hybrid DFT (HSE06) gives Ca4MgTe5 in Immm a computed bandgap of 2.39 eV.
optB86b-vdW predicts that ScNiF6 in R-3 (at 6 GPa) has a computed bandgap of 0.00 eV.
HISS predicts that BiInSb2Te6 in Imm2 has a computed bandgap of 0.00 eV.
DFT (r2SCAN) predicts that Hf3N4 in R-3m has a computed bandgap of 1.45 eV. Measurements on Hf3N4 (I-43d) find a band gap of 1.8 eV (at an unstated temperature, by x-ray absorption and emission).
DFT (r2SCAN) gives STe2Zn3 in Imm2, #44 a computed bandgap of 1.56 eV.
DFT (PBEsol) predicts that SnSi6C in Pm (-2.25% biaxial strain in the (100) plane, other dimensions held) has a computed bandgap of 0.00 eV.
PBEsol+D3(BJ) predicts that fluorine (F) in C2/m, #12 (at 3 GPa) has a computed bandgap of 1.64 eV.
DFT (PBEsol) gives layered lithium cobaltate a computed bandgap of 0.99 eV.